MACE-MPA-0 (machine-learned potential) gives ScSbSe [P4/nmm] (+4.5% uniaxial strain along [001], other dimensions held) an energy difference ΔE with respect to the unstrained lattice of 13.88 meV per atom and a uniaxial stress (+ tensile, − compressive) of 3.705 GPa.
PBEsol predicts that MgCu2GeTe4 [I-42m, no. 121] (+4.5% biaxial strain in (001), no Poisson relaxation) has a wavenumber of the lowest-lying optical phonon at the Brillouin zone centre (negative if imaginary) of 51.84 cm-1.
HSE06 predicts that Y2Co4SiGeAs2 [Amm2] has a magnetization M of 0.36 μB/atom.
MACE-MPA-0 (machine-learned potential) gives MgPbSn4Se5S [Pm] a volume of 27.2 Å^3/atom.
HISS gives SrLa2Te2F4 [I4/mmm, no. 139] a conduction-band effective mass of 0.37 m_e.
PBEsol predicts that HfPbGe2O8 [Pmmm, no. 47] has a B0 of 201 GPa.
LDA predicts that the calcium aluminum telluride CaAl2Te4 [P4/nbm, no. 125] (+1% isotropic strain within the (001) plane) has a calculated energy gap of 1.22 eV.
PBEsol gives La4Pt4SbAs3 [Imm2] an electronic density of states near the Fermi level (within about 0.4 eV) of 0.408 states/eV per atom.
rVV10 predicts that Sb4S2Te3Se [Pm] has a volume of 30.1 Å^3/atom.
PBEsol gives cubic perovskite KTaO3 (remark: doubtful: two programs disagree under PBEsol) a low-frequency dielectric constant of 493.9. Experimentally, it has a static permittivity of 242 (298 K, at 200 kHz).
HISS+SOC gives intermetallic Y3Cu2Ag [P4/mmm, no. 123] (using the Y3Au2Ag cell parameters) an electronic density of states near the Fermi level (within about 0.2 eV) of 0.526 states/eV per atom.
PBEsol+SOC predicts that intermetallic Fe9AlZn2 [P-3m1, no. 164] has an electronic density of states near the Fermi level (within about 0.4 eV) of 0.860 states/eV per atom, a maximum local spin moment of 2.421 μB and a maximum on-site orbital magnetic moment (absolute value) of 0.059 μB.
PBEsol predicts that Li3PO4 [I-42m] has an E_form of -2.44 eV atom⁻¹. Experiment gives Li3PO4 (Pmn21) a formation enthalpy of -2096 kJ/mol (powder, 298.15 K, evaluated thermochemical data).
GW (G₀W₀@r²SCAN) gives BeCu2SnSeS3 [P1, no. 1] a calculated energy gap of 1.23 eV.
LAK gives Hf2SnGeO8 [Cmm2] (remark: doubtful: it includes the strain energy of another functional's geometry) an E_form of -2.89 eV atom⁻¹.
optB88-vdW predicts that intermetallic Li2PtSn [F-43m, no. 216] has an electronic density of states near the Fermi level (within about 0.2 eV) of 0.344 states/eV per atom, an average Fermi velocity of 9.282 10⁵ m/s, a direction-averaged Drude plasma frequency of 6.954 eV and a (ρλ)_avg over directions of 9.655 10⁻¹⁶ Ω m².